Computed values

Formula	Symmetry	Case	Functional	Remark	Result	observed
Au2TiF6	P-31m	-	AM05	-	atomic volume 14.3 Å3/atom	-
TiMn2O6	P-31m	-	HSE06	not the ground state	magnetic moment per atom 0.67 Bohr magnetons per atom	-
Ag2Pd2Al3	Imm2	-	HSE06	doubtful: it relaxed to a cell whose proportions differ from the given one's by over 8%	N(E) within ~0.4 eV of EF 0.271 states/eV per atom; mixing energy relative to Ag4Al3 and Pd4Al3 in the Immm structure -36.65 meV/atom	-
ordered Mg0.5Zn0.5O	I4_1/amd	(001) biaxial strain, ε = -0.75%	DSH	-	calculated direct band gap 5.825 eV	Mg0.5Zn0.5O (alloy, P63mc): band gap = 4.5 eV (film)
Zn5S2SeTe2	C2/m	-	PET-OMat-S (machine-learned potential)	-	atomic volume 21.0 Å3/atom	-
MgLa2GeO6	R-3	-	GW (G₀W₀@HSE06)	-	calculated E_gap 6.86 eV	-
MnP-type NiSi	-	-1% [001] uniaxial strain	PET-OMAD-S (machine-learned potential)	-	atomic volume 11.8 Å3/atom	unstrained NiSi (Pnma): volume = 12.09 Å³/atom (diffraction)
Mg5S2SeTe2	R3m	-	PET-OMat-S (machine-learned potential)	-	atomic volume 28.1 Å3/atom	-
MnSnF6	P-1	in the CuSnF6 lattice	HSE06	-	magnetic moment per atom 0.62 Bohr magnetons per atom	-
AlN	F-43m	-	SCAN	-	atomic volume 10.4 Å3/atom	AlN (P63mc): volume = 10.43 Å³/atom (diffraction)
In5AlN6	P3m1	-	PBEsol	-	E_f -0.18 eV atom⁻¹	-
W3Ti	Ama2	in the W3Mo lattice	HISS+SOC	-	calculated E_gap 0.00 eV	-
In4S4TeSe	Imm2	strained +1.5% in shear between [010] and [001]	r2SCAN+D3(BJ)	-	one-third of the trace of the high-frequency dielectric tensor 4.967; orientationally averaged refractive index in the long-wavelength limit 2.229	-
Sn2PbSi5	Cmm2	-	LDA	doubtful: it includes the strain energy of another functional's geometry	E_f 0.22 eV atom⁻¹	-
CsK3H4	I4/mmm	-	LDA	-	CBM effective mass 0.48 mₑ	-
Mg2Ni4AsP3	Amm2	+1.8% shear strain between [100] and [001]	MACE-MPA-0 (machine-learned potential)	without LO-TO splitting	highest-frequency Γ mode without LO–TO splitting 446 cm^-1	-
Al6N2P3As	P3m1	-	r2SCAN	-	atomic volume 17.2 Å3/atom	-
Rb2SeBr4	I4/mmm	+2% biaxial strain in the (110) plane, other dimensions held	SevenNet-l3i5 (machine-learned potential)	-	strain energy Es 1.620 meV/atom; direction-averaged in-plane stress σip (positive for tension) 0.299 GPa	-
CaMg2P2O8	R-3	-	SevenNet-0 (machine-learned potential)	-	atomic volume 11.2 Å3/atom	-
YLiSTe	R-3m	-	PET-OMat-S (machine-learned potential)	-	atomic volume 25.2 Å3/atom	-
ScGaAl2N4	Pmm2	-	WC	-	calculated E_gap 2.58 eV	-
PbGe3Si	Imm2	+1.5% [010] uniaxial strain	r2SCAN	-	min. optical phonon freq. at Γ (imag. as negative) 33.64 cm^-1	-
rutile TiO2	P42/mnm	-	r2SCAN+D3(BJ)-ATM	-	atomic volume 10.3 Å3/atom	volume = 10.38 Å³/atom (diffraction)
ZnCd2Al2Te6	P1	-	r2SCAN	-	static dielectric constant κ 9.9	-
CoSF	P3m1	-	r2SCAN+rVV10	-	calculated direct band gap 1.543 eV	-
Pb2SnSSe2	P-3m1	-	HISS	-	calculated direct band gap 0.496 eV	-
CsVCl6	F-43m	-	MACE-MPA-0 (machine-learned potential)	without LO-TO splitting	highest-frequency Γ mode without LO–TO splitting 318 cm^-1	-
TaNb3Co4Si4	P-43m	-	r2SCAN	-	E_f -0.63 eV atom⁻¹	-
GaAl3N3As	P3m1	-	PBEsol	-	E_f -0.71 eV atom⁻¹	-
Rh3Ir	Pm-3m	-	PET-OMat-S (machine-learned potential)	without LO-TO splitting	highest-frequency Γ mode without LO–TO splitting 214 cm^-1	-
Sr3Se2Te	P-3m1	-	r2SCAN	-	CBM effective mass 0.38 mₑ	-
Ga3P2As	P3m1	(0001) biaxial strain, ε = -1.5%	WC	-	strain energy Es 5.671 meV/atom; direction-averaged in-plane stress σip (positive for tension) -2.883 GPa	-